Calculated properties

| Formula | Symmetry | Case | Method | Remark | Result | experiment |
|---|---|---|---|---|---|---|
| galaxite (MnAl2O4) | - | element: Al | harmonic phonons (r2SCAN+U, with PBEsol+U's Born charges) | - | minimum Γ-point optical phonon frequency using r2SCAN with a Hubbard U correction (imaginary modes negative) 201 cm⁻¹; max. phonon frequency at q = 0 (r2SCAN+U, without NAC) 780 cm⁻¹; r2SCAN+U frequency of the lowest cell-doubling zone-boundary phonon (imaginary modes listed as negative) 109 cm⁻¹; lowest phonon frequency ω_min in r2SCAN+U (negative if imaginary, otherwise set to 0) 0 cm⁻¹; highest r2SCAN+U phonon frequency 798 cm⁻¹; average phonon frequency (r2SCAN+U) 439 cm⁻¹ | highest zone-centre phonon = 775 cm⁻¹ (single crystal, Raman) |
| NdRhSn | P-62m | - | DFT-r2SCAN | - | mean atomic volume 22.2 Å3/atom | - |
| huntite-type YAl3(BO3)4 | - | - | HSE06 with spin-orbit coupling | - | offset of the lowest direct bandgap above the fundamental bandgap (HSE06 hybrid functional with spin–orbit interaction) 0.05 eV; decrease in the HSE06 bandgap on including SOC 0.00 eV | - |
| SC16 GaAs | - | - | TASK | - | calculated bandgap 0.13 eV | GaAs (zincblende, F-43m): band gap = 1.4 eV |
| LuCuZn2Te3Se | R3m | - | r2SCAN+rVV10 | - | calculated minimum direct band gap 1.79 eV | - |
| Ge2SbTe2 | R3m | temperature: 300, bands: hse06, carriers: electrons, doping: 19 | strained cells' levels (r2SCAN, without spin-orbit coupling) | - | deformation potential constant E1 for electrons 3.1 eV | - |
| BiCuVO5 | P212121 | - | DFT-r2SCAN | the magnetic order is undecided | maximum local magnetic moment 0.66 μ_B; net magnetization 0.11 T; ferromagnetic stabilization energy relative to the lowest competing magnetic order 0.0 meV per magnetic atom | - |
| MoTc2C2 | P63/mmc | - | DFT-r2SCAN | - | mean atomic volume 11.0 Å3/atom | - |